DFT results

Task: estimate the rev-vdW-DF2 result for Hg5O2 [P-1, #2].
Answer: atomic volume 20 Å³/atom

Task: estimate the r²SCAN result for Li3BiO4 [P42/mnm].
Answer: atomic volume 10 Å³/atom

Task: estimate the r²SCAN result for NaCu2Se2 [P42/m, #84].
Answer: atomic volume 22 Å³/atom

Task: estimate the GGA-PBEsol result for Y2RuH6 [Fm-3m].
Answer: atomic volume 10 Å³/atom

Task: estimate the r2SCAN+rVV10 result for BaSiO3 [Cmc21, #36].
Answer: atomic volume 16 Å³/atom

Task: estimate the r²SCAN result for NiTi3S6 [R-3, #148].
Answer: atomic volume 17 Å³/atom
In the lab, it shows a volume of 16.95 Å³/atom (diffraction).

Task: estimate the r²SCAN result for K2NbSbO6 [R-3m, #166].
Answer: atomic volume 13 Å³/atom

Q: What does r²SCAN give for Pr2MgPd4Ag2 [C2/m, #12]?
A: The atomic volume is 20 Å³/atom.

Task: estimate the r²SCAN result for LiAg2GaF6 [Fm-3m].
Answer: atomic volume 12 Å³/atom

Q: What does r²SCAN give for CaRhIn4 [Pmma]?
A: The atomic volume is 23 Å³/atom.

Q: What does GGA-PBE give for YMg3Au4 [Im-3m, #229]?
A: The atomic volume is 20 Å³/atom.

Task: estimate the r²SCAN result for LaCu2Sn2 [P4/nmm, #129].
Answer: atomic volume 21 Å³/atom
Measurements on LaCu2Sn2 (P4/nmm) find a volume of 20.94 Å³/atom (diffraction).

Task: estimate the r²SCAN result for Y2Pt2Ge3As [Immm].
Answer: atomic volume 19 Å³/atom

Q: What does r²SCAN give for SrCuAsN [P4/nmm]?
A: The atomic volume is 17 Å³/atom.

Task: estimate the r2SCAN+rVV10 result for PbTe [P63/mmc, #194].
Answer: atomic volume 34 Å³/atom
In experiments on PbTe (Fm-3m), the volume is 33.61 Å³/atom (298 K, diffraction).

Q: What does r2SCAN+rVV10 give for Sn2Sb2Se5 [C2/m]?
A: The atomic volume is 28 Å³/atom.